Compound; Space group; Case; Theory; Remark; Result; observed
CaSnZr2O6; Pmm2; on the lattice of SrSnZr2O6; HSE06@PBE; -; theoretical band gap Eg 4.0 eV; -
L12 Fe3Pd; -; -; PET-OMat-S (machine-learned potential); -; cell volume per atom 13 Å³/atom; volume = 13.91 Å³/atom (diffraction)
W4Se7S; Cm, No. 8; -3% biaxial strain in the (001) plane; mBJ; -; orientationally averaged effective hole mass (harmonic average) 0.718 m0; -
Nb2CN; C2/m, No. 12; -; PET-OMat-S (machine-learned potential); -; cell volume per atom 11 Å³/atom; -
KAgCl2; P-3m1; on the lattice of RbAgCl2; GGA-PBEsol; -; electron band mass 0.37 m0; -
cadmium silicon arsenide; I-42d, No. 122; on the lattice of ZnSiAs2; r²SCAN; doubtful; electron band mass 0.31 m0; -
rutile tin dioxide; P4_2/mnm, No. 136; +2% biaxial strain in the (110) plane; GW (G₀W₀@PBEsol); -; theoretical band gap Eg 2.0 eV; unstrained SnO2 (tetragonal, P42/mnm): band gap = 3.6 eV
Mg2PdAg; P4/mmm, No. 123; +2.4% biaxial strain in the (110) plane; PET-OMat-S (machine-learned potential); -; "energy difference ΔE with respect to the unstrained lattice 7.337 meV atom⁻¹; ⟨σ∥⟩ (tension positive) 2.675 GPa"; -
LaGaO3; Imma; -0.75% uniaxial strain along [001]; GGA-PBE; -; cell volume per atom 12 Å³/atom; unstrained LaGaO3 (Pnma): volume = 11.74 Å³/atom (diffraction)
Hf3MoN2; Amm2, No. 38; -; GGA-PBEsol; -; density of electronic states g(E) within roughly 0.2 eV on either side of the Fermi level 0.472 states/eV per atom; -
Ti4AlN3; P6_3/mmc, No. 194; +1% biaxial strain in the (0001) plane; GGA-PBEsol; -; out-of-plane strain ε⊥ for the (0001) orientation -0.541 %; -
germanium; -; two-dimensional (2D) nanosheet; GGA-PBE; doubtful; work function φ 4.7 eV; -